- BaO$_6$SrZr$_2$ in #65: PBE heat of formation -3.29 eV atom⁻¹
- Cd$_3$SSe$_5$Zn$_3$ in #156: PBE (remark: doubtful: it includes the strain energy of another functional's geometry) heat of formation -0.64 eV atom⁻¹
- Ag$_2$Ni in #71: PBEsol heat of formation 0.21 eV atom⁻¹
- NbTiWSi6 in P2: PBEsol heat of formation -0.59 eV atom⁻¹
- HfZr2GeO8 in P2/m: rSCAN (remark: doubtful: it includes the strain energy of another functional's geometry) heat of formation -3.10 eV atom⁻¹
- KBiTi2O6 in Pmm2: LDA heat of formation -2.85 eV atom⁻¹
- N$_2$OSi$_2$ in #44: PBE heat of formation -1.57 eV atom⁻¹; vs measured: N2OSi2 (Cmc21): formation enthalpy -888 kJ/mol, or -1.84 eV/atom (powder, 298.15 K, Knudsen-cell mass spectrometry)
- Ba$_2$O$_6$TeV in #166: PBE+U heat of formation -2.48 eV atom⁻¹
- Si$_4$TaTi$_2$Zr in #65: PBEsol heat of formation -0.53 eV atom⁻¹
- GaO$_3$Sc in #12: r²SCAN heat of formation -2.91 eV atom⁻¹
- Cr$_3$Mo$_2$N$_6$W in #8: SevenNet-l3i5 (machine-learned potential) heat of formation -0.45 eV atom⁻¹
- O$_8$Ti$_3$W in #12: LDA (remark: doubtful) heat of formation -3.30 eV atom⁻¹
- TiAlO3 in P63/mmc: PBEsol heat of formation -2.83 eV atom⁻¹
- GeSSe in #156: optB86b-vdW heat of formation -0.25 eV atom⁻¹
- NbSSe in #187: PBE+D3(BJ) heat of formation -1.00 eV atom⁻¹
- Cr2FeSi2P10 in P21/c: PBE heat of formation -0.18 eV atom⁻¹